Computed values

Q: What does PBEsol give for LuCaS2 (space group P63/mmc, No. 194)?
A: The D(E) averaged from about 0.2 eV below to about 0.2 eV above EF is 0.324 states/eV per atom, the modulus of rigidity (Hill average) is 51.44 GPa, the isotropic Young's modulus in the Voigt–Reuss–Hill (VRH) scheme is 127.2 GPa, the single-crystal elastic constant C11 is 141.3 GPa, the single-crystal elastic constant C12 is 45.53 GPa and the single-crystal elastic constant C13 is 50.83 GPa.

Task: estimate the r2SCAN result for Zr4N2AsSb (space group P-6m2, No. 187).
Answer: D(E) averaged from about 0.2 eV below to about 0.2 eV above EF 0.345 states/eV per atom

Task: estimate the PBEsol result for Ag2LaSrSb2 (space group P-3m1, No. 164).
Answer: D(E) averaged from about 0.2 eV below to about 0.2 eV above EF 0.384 states/eV per atom

Q: What does LDA give for SnScO2 (space group R-3m, No. 166)?
A: The D(E) averaged from about 0.2 eV below to about 0.2 eV above EF is 0.104 states/eV per atom.

Task: estimate the HSE06 result for AlIr2Sr2Si (space group P4mm, No. 99) (-4.5% biaxial strain in the (001) plane, other dimensions held).
Answer: D(E) averaged from about 0.2 eV below to about 0.2 eV above EF 0.506 states/eV per atom

Q: What does AM05 give for TaRhAgCu (space group F-43m) (on the lattice of TaRhCoCu)?
A: The D(E) averaged from about 0.2 eV below to about 0.2 eV above EF is 0.836 states/eV per atom and the ⟨vF⟩ is 2.864 10⁵ m/s.

As measured, unstrained AlNi3 (cubic Cu3Au type (L1_2), Pm-3m) has an ordered moment of 0.075 μB (for Ni, magnetisation).
Task: estimate the r²SCAN+rVV10 result for γ′-AlNi3 (space group Pm-3m, No. 221) (+2.4% biaxial strain in the (110) plane).
Answer: D(E) averaged from about 0.2 eV below to about 0.2 eV above EF 0.605 states/eV per atom, ⟨vF⟩ 3.002 10⁵ m/s, spin polarization near EF -63.37 % and highest spin magnetic moment among all atomic sites 0.340 Bohr magnetons

Task: estimate the HSE06 result for CrB-type YGe (-1.2% uniaxial strain along [100]).
Answer: D(E) averaged from about 0.2 eV below to about 0.2 eV above EF 0.405 states/eV per atom, ⟨vF⟩ 5.647 10⁵ m/s, energy relative to the unstrained structure 1.319 meV/atom and uniaxial stress (tension positive) -1.535 GPa